Computed values

orthorhombic TaSc4N5 (Immm) | r2SCAN, intrinsic part, bands filled at 300 K | SHC for spin along the spin-current direction (r2SCAN) 73 ħ/e S/cm | σSH (r2SCAN) 28 ħ/e S/cm
SrB2S4 (P21/c) | r2SCAN | maximum directional lattice thermal conductivity at 300 K from the Boltzmann transport equation with r2SCAN 2.94 W/(m K)
AgMg2AlS4 (I-42m) | r2SCAN+rVV10 | average volume per atom 21.7 Å³ per atom
chalcopyrite InLiTe2 | r2SCAN, of the electrons alone, at long wavelengths | optical anisotropy Δn 0.081 | refractive index (RI) 2.537
monoclinic ZnCu2SiSe2S2 (C2) | strained cells' levels (r2SCAN, without spin-orbit coupling) | deformation potential constant for holes 1.4 eV
rhombohedral Ca2PBr (R-3m) | r2SCAN+rVV10 | bulk modulus B0 40 GPa
rhombohedral GdH2Cl (R-3m) | r2SCAN+rVV10 | largest local moment 6.82 Bohr magnetons | volume magnetization μ0M 0.00 T | min(E_non-FM) − EFM -4 meV per magnetic atom
alpha-Al2O3 (R-3c) | r2SCAN | average volume per atom 8.5 Å³ per atom [experiment: volume 8.50 Å³/atom (diffraction)]
rhombohedral Zn4Te3Se(11-23) (R3m) | r2SCAN | specific surface energy 0.42 J/m2
tetragonal Zn4CdTe5 (I-4) | r2SCAN | bulk modulus B0 48 GPa
monoclinic PdSO4 (C2/c) | r2SCAN, harmonic | lowest zone-centre optical mode frequency calculated with r2SCAN (negative if imaginary) 103 cm^-1 | max. phonon frequency at q = 0 (r2SCAN, without NAC) 1140 cm^-1 | lowest r2SCAN vibrational frequency among modes that double the unit cell (negative for an imaginary mode) 16 cm^-1 | r²SCAN minimum phonon frequency (negative if imaginary, otherwise set to 0) 0 cm^-1 | highest lattice vibrational frequency from the r2SCAN meta-GGA 1158 cm^-1 | first moment of the normalized r2SCAN phonon density of states 493 cm^-1
orthorhombic Zn9Ni2Y3 (Immm) | r2SCAN+rVV10 | shear modulus 36 GPa | elastic modulus (E) 96 GPa
alpha-quartz SiO2 | r2SCAN+rVV10 | heat of formation -3.06 eV atom⁻¹ [experiment: formation enthalpy -910.7 kJ/mol (α-quartz, 298 K)]
rhombohedral NiEr2S (R-3m) | r2SCAN | heat of formation -1.25 eV atom⁻¹
Ti5Ge3 (P63/mcm) | r2SCAN | width of the photon-energy interval showing hyperbolic behaviour 0.00 eV | CIELAB chroma 7 | perceptual lightness L* 78 | red–green coordinate a* 1 | b* 7 | minimum plasma frequency over polarization directions 2.08 eV
HgZnS2 (R3m), (10-14) surface | r2SCAN | specific surface energy 0.38 J/m2